Calculated properties

With RPBE, we obtain for Re2MoO9 (P4/mmm, no. 123) a formation energy of -1.75 eV per atom.
With PBEsol, we obtain for CsRbFCl (P4/mmm, no. 123) (remark: without LO-TO splitting) a highest zone-center phonon frequency of 172 cm⁻¹.
Calculations on a 2D sheet of TiHf2S4Se2 with SevenNet-0 (machine-learned potential) yield a formation energy of -1.41 eV per atom.
With PBEsol, we obtain for LiBiSn2O6 (R3, no. 146) a theoretical smallest direct gap of 2.734 eV.
With rev-vdW-DF2, we obtain for HfTiGeSi3 (C2) a density of states within about 0.2 eV of the Fermi level of 0.346 states/eV per atom.
Calculations on ordered CdS0.6Se0.4 (R3m, no. 160) with PBEsol yield a lattice constant a of 4.195 Å, a lattice constant c of 51.45 Å, a density of 5.186 g/cm³ and a mean distance to the nearest neighbour of 2.554 Å.
Calculations on ordered In0.5Ga0.5Se0.5Te0.5 (R3m, no. 160) with PET-OMat-S+D3(BJ) (machine-learned potential) yield a formation energy of -0.40 eV per atom.
With PET-MAD-S 1.6 (machine-learned potential), we obtain for Pt2Si (I4/mmm, no. 139) (+0.8% isotropic strain within the (110) plane) a volume of 15.5 Å³ per atom. In experiments on unstrained Pt2Si (I4/mmm), the volume is 15.49 Å³/atom (diffraction).
Calculations on Zr2CN (P4mm, no. 99) with LDA (remark: doubtful: it includes the strain energy of another functional's geometry) yield a formation energy of -1.72 eV per atom.
Calculations on GeSc2Se2Te2 (R-3m, no. 166) (external pressure of 2 GPa) with PBE+D3(BJ) yield a lattice constant a of 3.713 Å, a lattice constant c of 44.83 Å, a density of 5.359 g/cm³, a mean distance to the nearest neighbour of 2.656 Å, a shortest distance from Te to its first shell of neighbours of 2.774 Å and a longest distance from Te to its first shell of neighbours of 2.774 Å.
Calculations on Te2MoSe9 (Cmmm, no. 65) with PET-MAD-S 1.6 (machine-learned potential) yield a volume of 38.0 Å³ per atom.
With LDA, we obtain for PbAl2SiO6 (P-3m1) (remark: doubtful: it includes the strain energy of another functional's geometry) a formation energy of -2.36 eV per atom.
With MACE-MPA-0 (machine-learned potential), we obtain for Nb5CN4 (P-6m2, no. 187) (external pressure of 6 GPa) a volume of 10.9 Å³ per atom.
With r2SCAN, we obtain for GaVC2 (P63mc, no. 186) a hole mass (harmonic mean over directions) of 0.473 m_e.
With PBE, we obtain for ordered Ga0.5Al0.5N (Cm, no. 8) a density of 4.616 g/cm³ and a mean distance to the nearest neighbour of 1.919 Å.
Calculations on a 2D sheet of Nb3Se2S4 with PBE yield a formation energy of -1.00 eV per atom.
Calculations on ordered GeS0.25Se0.75 (Pm, no. 6) (+2.4% axial strain in the [100] direction) with rVV10 (remark: without LO-TO splitting) yield a highest zone-center phonon frequency of 273 cm⁻¹.
Calculations on anatase-type ZrO2 with PBE0@PBE yield a theoretical smallest direct gap of 6.792 eV. Experiment gives ZrO2 (monoclinic, P21/c) a smallest direct gap of 5.3 eV (electron energy loss spectroscopy).
Calculations on ordered Zn0.5Hg0.5S0.5Se0.5 (R3m, no. 160) with PET-OMat-S (machine-learned potential) yield a lowest optical phonon at the zone centre (negative if imaginary) of 37.11 cm⁻¹.
Calculations on 4H-Si with MEAM (force field) yield an elastic constant C44 of 58.42 GPa, a Poisson's ratio (Hill average) of 0.166, a Vickers hardness (empirical estimate) of 13.12 GPa, a longitudinal speed of sound in a polycrystal of 9.664 km/s, a transverse speed of sound in a polycrystal of 6.118 km/s and an elastic Debye temperature of 737.0 K. Experiment gives Si (Fd-3m) a longitudinal speed of sound of 9 km/s (anisotropic) and a transverse speed of sound of 5.5 km/s. Experiment gives Si (cubic, Fd-3m) a Knoop hardness of 1150 kgf/mm² (298 K). Experiment gives Si (diamond cubic, Fd-3m) a Poisson's ratio of 0.28 (300 K, (100) orientation). Experiment gives Si (diamond, Fd-3m) a Debye temperature of 640 K (300 K).
With GW (G₀W₀@PBE), we obtain for ordered InSe0.5S0.5 (R3m, no. 160) (+1.5% axial strain in the [0001] direction) a theoretical band gap of 1.28 eV.
With r2SCAN, we obtain for GaAlNAs (Pmm2, no. 25) (-0.75% axial strain in the [100] direction) a volume of 16.0 Å³ per atom.
Calculations on ordered Sn0.25Ge0.25Si0.5O2 (Immm, no. 71) (+4.5% shear deformation between [001] and [100]) with PBEsol (remark: without LO-TO splitting) yield a highest zone-center phonon frequency of 880 cm⁻¹.
With LDA, we obtain for Pb2ZrHfO6 (Pm) a theoretical band gap of 2.57 eV.